Calculated properties

| Formula | Space group | Case | Method | Remark | Result | lab value |
|---|---|---|---|---|---|---|
| CrB-type yttrium monosilicide | - | under biaxial strain of +1.5% in the (100) plane | r²SCAN | - | cell parameter a 4.248 angstrom; unit cell dimension b 10.72 angstrom; c 3.896 angstrom; density ρ 4.379 g/cm3; mean nearest-neighbour (NN) spacing 2.747 angstrom; smallest first-neighbour distance of silicon 2.529 angstrom | YSi (orthorhombic Cmcm): a = 4.26, b = 10.53, c = 3.83 Å (300 K, powder XRD, on the paper's own axes); unstrained YSi (Cmcm): density 4.515 g/cm³ (X-ray) |
| BaGa₃Al | I4mm | - | r²SCAN | - | cell parameter a 4.584 angstrom; c 10.79 angstrom; density ρ 5.468 g/cm3; mean nearest-neighbour (NN) spacing 2.816 angstrom | - |
| Li2AlGaI8 | C2 | -0.75% uniaxial strain along [001] | r²SCAN | - | cell parameter a 9.272 angstrom; unit cell dimension b 11.55 angstrom; c 9.216 angstrom; density ρ 3.788 g/cm3; mean nearest-neighbour (NN) spacing 2.601 angstrom; smallest first-neighbour distance of lithium 2.786 angstrom | - |
| AgNCO | Cmcm | - | r²SCAN+D3(BJ) | doubtful | cell parameter a 3.679 angstrom | a = 3.88, b = 10.752, c = 5.804 Å (crystal structure redetermination, on the paper's own axes) |
| IrSbP | P2₁/c | under biaxial strain of -3% in the (001) plane | r²SCAN | - | cell parameter a 6.058 angstrom; unit cell dimension b 6.006 angstrom; c 6.323 angstrom; density ρ 10.69 g/cm3; mean nearest-neighbour (NN) spacing 2.378 angstrom; smallest first-neighbour distance of phosphorus 2.315 angstrom | - |
| SrMg2InSn | I4mm | - | r²SCAN | - | cell parameter a 4.708 angstrom; c 12.60 angstrom; density ρ 4.395 g/cm3; mean nearest-neighbour (NN) spacing 3.023 angstrom | - |
| Cs₂AuH₅ | I4mm | - | HSE | - | cell parameter a 6.309 angstrom; c 9.457 angstrom; density ρ 4.127 g/cm3; mean nearest-neighbour (NN) spacing 2.058 angstrom | - |
| stishovite (silica) | P4₂/mnm | - | GGA-PBEsol | - | cell parameter a 4.194 angstrom; c 2.683 angstrom; density ρ 4.228 g/cm3; mean nearest-neighbour (NN) spacing 1.768 angstrom; mean nearest-neighbour (NN) distance of silicon for a coordination number of 6 1.783 angstrom | a = 4.179, c = 2.665 Å (powder), density 4.28 g/cm³ (stishovite, 298 K, crystallographic) |
| NaAgCdSiS₂Se₂ | P1 | - | r²SCAN | - | cell parameter a 5.597 angstrom; unit cell dimension b 5.675 angstrom; c 7.207 angstrom; density ρ 4.155 g/cm3; mean nearest-neighbour (NN) spacing 2.346 angstrom | - |
| Cd₇S₅Te₂ | R3m | - | r²SCAN | - | cell parameter a 4.288 angstrom; c 73.78 angstrom; density ρ 5.099 g/cm3; mean nearest-neighbour (NN) spacing 2.581 angstrom | - |
| PbSn₂Te₂Se | C2 | - | r²SCAN | - | cell parameter a 7.695 angstrom; unit cell dimension b 13.76 angstrom; c 7.726 angstrom; density ρ 6.721 g/cm3; mean nearest-neighbour (NN) spacing 2.970 angstrom; ∠(a, c) of the conventional cell 109.8 degrees | - |
| Hg₂ZnSe₃ | Cm | - | r²SCAN | - | cell parameter a 7.332 angstrom; unit cell dimension b 4.238 angstrom; c 10.49 angstrom; density ρ 7.168 g/cm3; mean nearest-neighbour (NN) spacing 2.561 angstrom; mean nearest-neighbour (NN) distance of mercury for a coordination number of 4 2.652 angstrom | - |
| Bi₃SbS₄Br₄ | P1 | under biaxial strain of -1.2% in the (100) plane | r²SCAN+D3(BJ) | - | cell parameter a 6.421 angstrom; unit cell dimension b 7.229 angstrom; c 7.884 angstrom; density ρ 6.013 g/cm3; mean nearest-neighbour (NN) spacing 2.716 angstrom; smallest first-neighbour distance of antimony 2.477 angstrom | - |
| OsNO₂F₆ | Cmmm | external pressure of 6 GPa | r²SCAN+D3(BJ) | - | cell parameter a 6.241 angstrom; unit cell dimension b 6.613 angstrom; c 5.372 angstrom; density ρ 5.245 g/cm3; mean nearest-neighbour (NN) spacing 1.647 angstrom; ⟨d⟩ from the Os site to its 6 NNs 1.877 angstrom | - |
| CuMoO4-III | P-1 | -3% biaxial strain in the (010) plane | r²SCAN | not the ground state; doubtful: two programs disagree under PBEsol | cell parameter a 4.604 angstrom | CuMoO4 (P-1): a = 4.737, b = 4.872, c = 5.864 Å (crystal structure determination, on the paper's own axes) |
| Pb2Sn2HgS5 | Cm | -0.75% biaxial strain in the (010) plane | HSE | - | cell parameter a 7.311 angstrom; unit cell dimension b 4.229 angstrom; c 16.67 angstrom; density ρ 6.527 g/cm3; mean nearest-neighbour (NN) spacing 2.633 angstrom; smallest first-neighbour distance of sulfur 2.360 angstrom | - |